Computed values

Experimentally, unstrained Cs2TeCl6 (Fm-3m) has a highest zone-centre phonon of 289 cm⁻¹ (single crystal, Raman).
Task: estimate the DFT-PBEsol result for vacancy-ordered double perovskite cesium hexachlorotellurate [Fm-3m, cubic] (-1% (001) biaxial strain) (remark: without LO-TO splitting).
Answer: highest zone-center phonon frequency 280 cm⁻¹

Q: What does DFT-PBEsol give for cubic CaTlBi [F-43m, cubic] (remark: without LO-TO splitting)?
A: The highest zone-center phonon frequency is 126 cm⁻¹.

Task: estimate the PET-OMat-S (machine-learned potential) result for trigonal Ba2HfVS6 [P-3m1, trigonal] (remark: without LO-TO splitting).
Answer: highest zone-center phonon frequency 357 cm⁻¹

Task: estimate the DFT-PBEsol result for rhombohedral yttrium orthoaluminate [R32, rhombohedral] (uniaxially strained by +2.4% along [1-100]) (remark: without LO-TO splitting).
Answer: highest zone-center phonon frequency 688 cm⁻¹

In experiments on unstrained Cu2O (cuprite, Pn-3m), the highest zone-centre phonon is 605 cm⁻¹ (single crystal, infrared reflectance with Kramers-Kronig transformation).
Q: What does AM05 give for Cu2O [Pn-3m] (+2.4% biaxial strain in the (001) plane, other dimensions held) (remark: without LO-TO splitting)?
A: The highest zone-center phonon frequency is 605 cm⁻¹.

Task: estimate the SevenNet-l3i5 (machine-learned potential) result for cubic NaSr2NbS6 [Fm-3m, cubic] (remark: without LO-TO splitting).
Answer: highest zone-center phonon frequency 399 cm⁻¹

Q: What does DFT-r2SCAN give for monoclinic Ga3AlAs2P2 [Cm, monoclinic] (remark: without LO-TO splitting)?
A: The highest zone-center phonon frequency is 432 cm⁻¹.

As measured, unstrained SrTiO3 (cubic perovskite, Pm-3m) has a highest zone-centre phonon of 546 cm⁻¹ (earlier experimental reports).
Task: estimate the DFT-PBE result for cubic SrTiO3 [Pm-3m] (+2% biaxial strain in the (111) plane) (remark: without LO-TO splitting).
Answer: highest zone-center phonon frequency 493 cm⁻¹

Task: estimate the DFT-PBE result for cubic perovskite strontium hafnate (+1.6% axial strain along [110] at fixed cross-section) (remark: without LO-TO splitting).
Answer: highest zone-center phonon frequency 560 cm⁻¹

In experiments on InAs (F-43m), the highest zone-centre phonon is 216.3 cm⁻¹ (Raman line scan).
Q: What does SevenNet-l3i5 (machine-learned potential) give for rock-salt InAs [Fm-3m] (remark: without LO-TO splitting)?
A: The highest zone-center phonon frequency is 55 cm⁻¹.

Q: What does AM05 give for hexagonal TiMoN2 [P6_3/mmc, hexagonal] (-3% (0001) biaxial strain) (remark: without LO-TO splitting)?
A: The highest zone-center phonon frequency is 657 cm⁻¹.

Q: What does PET-OMat-S+D3(BJ) (machine-learned potential) give for ScInN2 [R-3m] (+0.75% biaxial strain in the (0001) plane) (remark: without LO-TO splitting)?
A: The highest zone-center phonon frequency is 558 cm⁻¹.

Q: What does PET-OMat-S (machine-learned potential) give for tetragonal Li2VSbO6 [P4/m, tetragonal] (remark: without LO-TO splitting)?
A: The highest zone-center phonon frequency is 882 cm⁻¹.

Experimentally, unstrained ZrSiS (tetragonal PbFCl-type, P4/nmm) has a highest zone-centre phonon of 347 cm⁻¹ (single crystal, 300 K, Raman spectroscopy).
Task: estimate the PET-MAD-S 1.6 (machine-learned potential) result for tetragonal zirconium silicon sulfide [P4/nmm, tetragonal] (+1.6% (110) biaxial strain) (remark: without LO-TO splitting).
Answer: highest zone-center phonon frequency 343 cm⁻¹

When unstrained CuAlO2 (delafossite, R-3m) is measured, the highest zone-centre phonon is 767 cm⁻¹ (powder, Raman spectroscopy).
Task: estimate the rigid-ion Morse (force field) result for 2H-cuprous aluminate (uniaxially strained by -4.5% along [0001]) (remark: without LO-TO splitting).
Answer: highest zone-center phonon frequency 1176 cm⁻¹

Q: What does DFT (LDA) give for a 2D sheet of platinum(IV) oxide (remark: without LO-TO splitting)?
A: The highest zone-center phonon frequency is 590 cm⁻¹.

Q: What does GFN1-xTB (tight binding) give for cubic Al4As3P [P-43m, cubic] (remark: without LO-TO splitting)?
A: The highest zone-center phonon frequency is 386 cm⁻¹.

Q: What does rigid-ion Morse (force field) give for trigonal Sr3SnTi2O9 [P-3m1, trigonal] (remark: without LO-TO splitting)?
A: The highest zone-center phonon frequency is 836 cm⁻¹.

Task: estimate the DFT-PBEsol result for WMo [Cmme] (at 12 GPa) (remark: without LO-TO splitting).
Answer: highest zone-center phonon frequency 279 cm⁻¹

Task: estimate the MACE-MPA-0 (machine-learned potential) result for tetragonal VNb2CN2 [I4mm, tetragonal] (remark: without LO-TO splitting).
Answer: highest zone-center phonon frequency 551 cm⁻¹

Measurements on unstrained BN (hexagonal, AA' stacking, P63/mmc) find a highest zone-centre phonon of 1367 cm⁻¹ (infrared spectroscopy).
Task: estimate the DFT (LDA) result for w-boron nitride [P6_3mc, hexagonal] (uniaxially strained by +3% along [0001]) (remark: without LO-TO splitting).
Answer: highest zone-center phonon frequency 1114 cm⁻¹

Task: estimate the PET-OMat-S (machine-learned potential) result for Cd2Mg3S4Te [R3m] (remark: without LO-TO splitting).
Answer: highest zone-center phonon frequency 355 cm⁻¹

Task: estimate the PET-MAD-S 1.6 (machine-learned potential) result for trigonal Mg3SeTe2 [P3m1, trigonal] (remark: without LO-TO splitting).
Answer: highest zone-center phonon frequency 312 cm⁻¹

Task: estimate the PET-MAD-S 1.6 (machine-learned potential) result for orthorhombic TaNbBi2 [Imm2, orthorhombic] (remark: without LO-TO splitting).
Answer: highest zone-center phonon frequency 230 cm⁻¹

In experiments on MnTe (F-43m), the highest zone-centre phonon is 190 cm⁻¹ (film, 17 K, Raman scattering).
Q: What does LAK give for NaCl-type manganese(II) telluride (remark: not the ground state; without LO-TO splitting)?
A: The highest zone-center phonon frequency is 90 cm⁻¹.

Q: What does MACE-MPA-0 (machine-learned potential) give for trigonal Pt2Al3 [P-3m1, trigonal] (-2.4% (0001) biaxial strain) (remark: without LO-TO splitting)?
A: The highest zone-center phonon frequency is 339 cm⁻¹.

Q: What does DFT-r2SCAN give for trigonal TaBSn2 [P3m1, trigonal] (remark: without LO-TO splitting)?
A: The highest zone-center phonon frequency is 464 cm⁻¹.

Q: What does SevenNet-0 (machine-learned potential) give for tetragonal InAuO [P4/mmm, tetragonal] (remark: doubtful: it relaxed to a cell whose proportions differ from the given one's by over 8%; without LO-TO splitting)?
A: The highest zone-center phonon frequency is 129 cm⁻¹.

Task: estimate the DFT-PBEsol result for CdSiN2 [R3m] (remark: without LO-TO splitting).
Answer: highest zone-center phonon frequency 1064 cm⁻¹

Task: estimate the SevenNet-l3i5+D3(BJ) (machine-learned potential) result for orthorhombic Sn2GeSiO8 [Cmmm, orthorhombic] (remark: without LO-TO splitting).
Answer: highest zone-center phonon frequency 792 cm⁻¹

Q: What does DFT-r2SCAN give for tetragonal Sc3GaN4 [P4/mmm, tetragonal] (remark: without LO-TO splitting)?
A: The highest zone-center phonon frequency is 706 cm⁻¹.

Q: What does DFT-PBEsol give for hexagonal RbTlTe2 [P6_3/mmc, hexagonal] (remark: without LO-TO splitting)?
A: The highest zone-center phonon frequency is 119 cm⁻¹.